| Crystal | Space group | System | Theory | Result | measured |
|---|---|---|---|---|---|
| orthorhombic Ba3Zn7O10 | Cmc2_1, no. 36 | - | r²SCAN | net spin moment 0.0 Bohr magnetons per atom | - |
| monoclinic Nb3SI7 | C2/m, no. 12 | - | r²SCAN+D4 | formation energy per atom -0.8 eV atom⁻¹ | - |
| cubic SrLa3Te4 | Pm-3m, no. 221 | - | r²SCAN+rVV10 | width of the photon-energy interval showing hyperbolic behaviour 0.00 eV; CIE 1976 a,b chroma 23; CIE 1976 lightness (L*) 40; color coordinate a* 21; colour coordinate b* -10; minimum plasma frequency over polarization directions 4.31 eV | - |
| tetragonal Mn3Ta2O8(121) surface | I4_1/a, no. 88 | - | r²SCAN+U | IP 5.0 eV | - |
| Hf2N2Te | P-3m1 | - | r²SCAN | crystal density 10.41 g/cm³; cohesive energy E_c 6.54 eV atom⁻¹; electronic DOS g(E_F) 0.10 per eV per atom | - |
| trigonal SrCa2Sn3N6 | P-3m1, no. 164 | - | HSE06 | theoretical band gap 2.6 eV | - |
| rhombohedral Mg4Cu20CdZn15 | R-3m, no. 166 | - | r²SCAN | CIELAB a* − b* 19 | - |
| rhombohedral Ba6Cu3Sn3SbTe16 | R3c, no. 161 | - | HSE06 | theoretical direct band gap 0.86 eV; crystal density 5.44 g/cm³; energy relative to the most stable decomposition products 29 meV per atom | - |
| tetragonal tin(IV) fluoride | I4/mmm, no. 139 | - | optB86b-vdW | formation energy per atom -2.5 eV atom⁻¹ | formation enthalpy = -1171 kJ/mol |
| monoclinic CsCuHfTe3 | P2_1/m, no. 11 | temperature: 600, bands: hse06, doping: 19 | r²SCAN's bands fitted to HSE06's (with spin-orbit coupling) | HSE06+SOC band gap of the bands used (negative for band overlap) 0.46 eV | - |
| trigonal ZrW3O8 | P3m1, no. 156 | - | r²SCAN+U | crystal density 9.12 g/cm³ | - |
| tetragonal TiVC2 | I4_1/amd, no. 141 | - | PBEsol | compression modulus 298 GPa | - |
| tetragonal Sr3Ag8TiNb3O13 | P4/nmm, no. 129 | - | r²SCAN+rVV10, for the best-conducting or the mean polarisation | energy of the first plasmon for the polarisation of highest conductivity or averaged over polarisations 2.22 eV | - |
| trigonal Cu9Zn7Ga2(10-10) surface | P-31m, no. 162 | - | r²SCAN | E_surf 1.2 J m⁻² | - |
| monoclinic HfSeS | P2_1/m, no. 11 | - | r²SCAN+rVV10 | compression modulus 35 GPa | - |
| orthorhombic Pd3Pb2S2 | Pmmn, no. 59 | - | r²SCAN | mean atomic volume 21 Å³/atom | - |
| tetragonal Zr4Tc | I4/m, no. 87 | - | r²SCAN | mean atomic volume 21 Å³/atom | - |
| monoclinic Ca2W3O8 | Cm, no. 8 | - | r²SCAN+U | lattice thermal conductivity along the a axis at 300 K from the Boltzmann transport equation with r2SCAN+U 7.34 W/m·K; lattice thermal conductivity along the b axis at 300 K (BTE, r2SCAN+U) 11.14 W/m·K; lattice thermal conductivity along the c axis at 300 K (BTE, r2SCAN+U) 13.36 W/m·K; lattice thermal conductivity along the most conductive direction at 300 K (BTE, r2SCAN+U) 13.50 W/m·K; phonon mean free path at 50% cumulative lattice thermal conductivity at 300 K (BTE, r2SCAN+U) 70.2 nm; average lattice thermal conductivity of the isotopically pure crystal at 300 K (BTE, r2SCAN+U) 10.69 W/m·K | - |
| triclinic potassium pentavanadate | P-1, no. 2 | - | r²SCAN | net spin moment 0.0 Bohr magnetons per atom | - |
| orthorhombic Ga5AsN6 | Cmc2_1, no. 36 | carriers: electrons | HSE06 with spin-orbit coupling where it matters, over all directions | electron effective mass m* 0.65 m0 | - |
| scheelite-type calcium molybdate(001) surface | I4_1/a, no. 88 | - | r²SCAN | E_surf 0.6 J m⁻² | - |
| hexagonal LiMgNb3O6 | P6_322, no. 182 | - | r²SCAN | net spin moment 0.0 Bohr magnetons per atom | - |
| orthorhombic Ti5Be2B8 | Amm2, no. 38 | spin-orbit: if heavy | r²SCAN | r2SCAN electron-phonon resistivity at 300 K in the lowest-resistivity direction, including any SOC correction 7.90 micro-ohm cm; resistivity anisotropy ρ_max/ρ_min (r2SCAN, with any spin-orbit correction) 1.59; phonon contribution to the resistivity at 77 K from Ziman's formula with the r2SCAN functional and any spin-orbit coupling (SOC) correction 0.30 micro-ohm cm; phonon-limited temperature coefficient of resistivity α (300 K) 0.529 % per K; Drude relaxation time at 300 K (r2SCAN, with any spin-orbit correction) 26.3 fs; plasma energy ħω_p calculated with r2SCAN, including any SOC shift 4.43 eV | - |
| monoclinic CsTlZrTe2Se | P2_1/c, no. 14 | - | r²SCAN | formation energy per atom -1.1 eV atom⁻¹ | - |